Simulation summary

## Pr2ZrS5 [#62]
HSE results
remark: 4f levels left out
computed least direct gap: 1.80 eV
computed band gap with spin-orbit coupling: 1.78 eV

## K2Sr4Ti5O14Cl2 [Fmm2]
HSE results
computed least direct gap: 3.98 eV

## magnesium gallium selenide (MgGa2Se4) [#58]
HSE results
computed least direct gap: 2.34 eV
experiment: MgGa2Se4 (defect chalcopyrite-like, tetragonal, I-4): band gap 2.96 eV (powder, 300 K, UV-Vis-NIR diffuse reflectance)

## Ca2GaAlO5 [Ima2]
HSE results
computed least direct gap: 4.48 eV
computed band gap with spin-orbit coupling: 4.48 eV

## HfAs2O5 [#60]
HSE results
computed least direct gap: 4.07 eV
computed band gap with spin-orbit coupling: 4.04 eV

## Sr4TiO6 [I4/mmm]
r²SCAN results
computed least direct gap: 2.52 eV

## Sr2PtO4 [#61]
HSE results
computed least direct gap: 2.04 eV
computed band gap with spin-orbit coupling: 1.92 eV

## KCa13Sb7 [P4/nmm]
HSE results
computed least direct gap: 0.47 eV

## Ba9Sb2Te6 [P-31m]
HSE results
computed least direct gap: 1.58 eV
computed band gap with spin-orbit coupling: 1.25 eV

## Cs2MgSe2 [#72]
HSE results
computed least direct gap: 3.62 eV
computed band gap with spin-orbit coupling: 3.31 eV

## KZnP [#194]
HSE results
computed least direct gap: 1.68 eV

## ScAlAs2 [#122]
HSE06+D3 results
computed least direct gap: 2.11 eV
computed band gap with spin-orbit coupling: 1.87 eV
density: 3.76 g/cm³
energy above competing phases: 397 meV/atom

## CuGaOS [P21/c]
HSE results
computed least direct gap: 1.16 eV
computed band gap with spin-orbit coupling: 1.16 eV
density: 4.39 g/cm³
energy above competing phases: 56 meV/atom

## Al3BC3 [#165]
HSE results
computed least direct gap: 3.14 eV

## AgAlP2S6 [#4]
HSE results
computed least direct gap: 3.12 eV

## CuV2O6 [Pbam]
HSE results
computed least direct gap: 3.74 eV
density: 3.32 g/cm³
energy above competing phases: 16 meV/atom

## magnesium hafnate (MgHfO3) [#161]
HSE results
computed least direct gap: 6.94 eV

## Sr10As2Se7 [#14]
HSE results
computed least direct gap: 1.92 eV

## Ba3TeO6 [P-1]
HSE results
computed least direct gap: 5.22 eV
computed band gap with spin-orbit coupling: 5.20 eV
density: 6.38 g/cm³
energy above competing phases: -133 meV/atom

## Cd2Sn2Sb3P [#5]
HSE results
computed least direct gap: 0.35 eV
computed band gap with spin-orbit coupling: 0.21 eV

## Rb2MgSiTe2Se2 [#42]
HSE results
computed least direct gap: 2.80 eV
computed band gap with spin-orbit coupling: 2.50 eV

## Ca4Al2Sb2Se3 [#12]
HSE results
computed least direct gap: 1.66 eV
computed band gap with spin-orbit coupling: 1.06 eV

## Ba2LuInTe5 [#36]
HSE results
computed least direct gap: 1.43 eV
computed band gap with spin-orbit coupling: 1.15 eV

## MnHfO3 [R-3]
HSE results
computed least direct gap: 4.96 eV

## WSi2O7 [#94]
HSE results
computed least direct gap: 4.89 eV

## Bi4S3F6 [#220]
HSE results
computed least direct gap: 1.68 eV

## La2ZnO4 [#64]
HSE results
computed least direct gap: 3.38 eV
computed band gap with spin-orbit coupling: 3.38 eV

## KSrHfTaN4 [#10]
HSE results
computed least direct gap: 1.74 eV

## TiWO4 [#10]
r²SCAN+U results
computed least direct gap: 0.85 eV

## PrNiSb [F-43m]
HSE results
remark: 4f levels left out
computed least direct gap: 1.55 eV
computed band gap with spin-orbit coupling: 0.53 eV

## wurtzite MgTe [P63mc]
HSE results
computed least direct gap: 3.32 eV
experiment: band gap 3.49 eV (β, wurtzite, direct)

## Bi8Mo4O23(O2) [P1]
HSE results
computed least direct gap: 2.95 eV